Computed values

| compound | space group | case | theory | result | experimental value |
|---|---|---|---|---|---|
| dolomite-type Mg0.5Cd0.5CO3 | R-3 | -1.5% axial strain in the [11-20] direction | r2SCAN | cell parameter a 4.794 angstrom; unit-cell edge length c 15.63 angstrom; theoretical density 4.153 g/cc; mean nearest-neighbour distance 1.468 angstrom; minimum distance from Mg to its nearest neighbors 2.057 angstrom; longest Mg–neighbour distance in the first coordination sphere 2.081 angstrom | unstrained Mg0.5Cd0.5CO3 (R-3): a = 4.779, c = 15.688 Å (295 K, powder XRD) |
| Mg5ZnS4Te2 | P3m1 | - | HSE06 | cell parameter a 4.162 angstrom; unit-cell edge length c 20.36 angstrom; theoretical density 3.101 g/cc; mean nearest-neighbour distance 2.494 angstrom | - |
| B6AlSb6As | R3m | under an applied pressure of 2 GPa | r2SCAN | cell parameter a 3.706 angstrom; unit-cell edge length c 65.31 angstrom; theoretical density 5.754 g/cc; mean nearest-neighbour distance 2.252 angstrom; average distance from the B site to its 4 nearest neighbors 2.254 angstrom | - |
| Co6Fe3Al2In | Immm | - | PBEsol | cell parameter a 4.030 angstrom; unit cell dimension b 5.748 angstrom; unit-cell edge length c 12.10 angstrom; theoretical density 8.175 g/cc; mean nearest-neighbour distance 2.421 angstrom; minimum distance from In to its nearest neighbors 2.531 angstrom | - |
| CoNi5Cu10 | Cmmm | - | r2SCAN | cell parameter a 7.104 angstrom; unit cell dimension b 9.972 angstrom; unit-cell edge length c 5.020 angstrom; theoretical density 9.226 g/cc; mean nearest-neighbour distance 2.471 angstrom | - |
| Na2Hg2CaBi2 | R-3m | +2% (0001) biaxial strain | r2SCAN | cell parameter a 5.330 angstrom; unit-cell edge length c 26.31 angstrom; theoretical density 6.966 g/cc; mean nearest-neighbour distance 3.222 angstrom; minimum distance from Bi to its nearest neighbors 3.149 angstrom; longest Bi–neighbour distance in the first coordination sphere 3.672 angstrom | - |
| CrNiF6 | R-3 | -1% (0001) biaxial strain | HSE06 | cell parameter a 5.021 angstrom; unit-cell edge length c 13.28 angstrom; theoretical density 3.861 g/cc; mean nearest-neighbour distance 1.840 angstrom; minimum distance from F to its nearest neighbors 1.816 angstrom; longest F–neighbour distance in the first coordination sphere 2.004 angstrom | - |
| GaNbO4 | C2/m | +1.5% biaxial strain in the (001) plane | r2SCAN | cell parameter a 12.70 angstrom; unit cell dimension b 3.853 angstrom; unit-cell edge length c 6.573 angstrom; theoretical density 4.924 g/cc; mean nearest-neighbour distance 1.894 angstrom; minimum distance from Nb to its nearest neighbors 1.797 angstrom | GaNbO4 (C2/m): a = 12.66, b = 3.792, c = 6.615 Å (diffraction, on the paper's own axes) |
| O | P4_2/mnm | under an applied pressure of 8 GPa | HSE06+D3 | cell parameter a 3.958 angstrom; unit-cell edge length c 3.066 angstrom; theoretical density 2.213 g/cc; mean nearest-neighbour distance 1.204 angstrom; minimum distance from O to its nearest neighbors 1.204 angstrom; longest O–neighbour distance in the first coordination sphere 1.204 angstrom | O2 (γ, cubic, Pm-3n) at ambient pressure: density = 1.32 g/cm³ (48 K, X-ray) |
| C14H8CuP6O2 | P-1 | under an applied pressure of 3 GPa | rVV10 | cell parameter a 4.145 angstrom; unit cell dimension b 6.928 angstrom; unit-cell edge length c 12.94 angstrom; theoretical density 2.169 g/cc; mean nearest-neighbour distance 1.311 angstrom | - |
| LaNi7O12 | Im-3 | under an applied pressure of 9 GPa | r2SCAN | cell parameter a 7.120 angstrom; theoretical density 6.826 g/cc; mean nearest-neighbour distance 1.892 angstrom; minimum distance from La to its nearest neighbors 2.572 angstrom; longest La–neighbour distance in the first coordination sphere 2.572 angstrom; volumetric change -3.688 % | - |
| CoPt2Ni3Si6 | P4mm | - | r2SCAN | cell parameter a 3.246 angstrom; unit-cell edge length c 14.23 angstrom; theoretical density 8.785 g/cc; mean nearest-neighbour distance 2.321 angstrom | - |
| Ti3VC2P2 | P-3m1 | - | r2SCAN | cell parameter a 3.155 angstrom; unit-cell edge length c 22.57 angstrom; theoretical density 4.790 g/cc; mean nearest-neighbour distance 2.221 angstrom; minimum distance from V to its nearest neighbors 2.116 angstrom; longest V–neighbour distance in the first coordination sphere 2.116 angstrom | - |
| ordered SrSe0.25Te0.75 | Cmmm | +1.2% axial strain in the [100] direction | HSE06 | cell parameter a 9.442 angstrom; unit cell dimension b 13.17 angstrom; unit-cell edge length c 4.634 angstrom; theoretical density 4.680 g/cc; mean nearest-neighbour distance 3.264 angstrom; minimum distance from Te to its nearest neighbors 3.295 angstrom | - |
| MoMnFeZn | F-43m | - | PBEsol | cell parameter a 5.789 angstrom; theoretical density 9.316 g/cc; mean nearest-neighbour distance 2.507 angstrom; minimum distance from Mn to its nearest neighbors 2.507 angstrom; longest Mn–neighbour distance in the first coordination sphere 2.507 angstrom | - |
| NaMgSb | P4/nmm | -1% axial strain in the [110] direction | PBEsol | cell parameter a 4.598 angstrom; unit-cell edge length c 7.636 angstrom; theoretical density 3.478 g/cc; mean nearest-neighbour distance 2.979 angstrom; minimum distance from Na to its nearest neighbors 3.166 angstrom; longest Na–neighbour distance in the first coordination sphere 3.936 angstrom | unstrained NaMgSb (P4/nmm): a = 4.653 Å |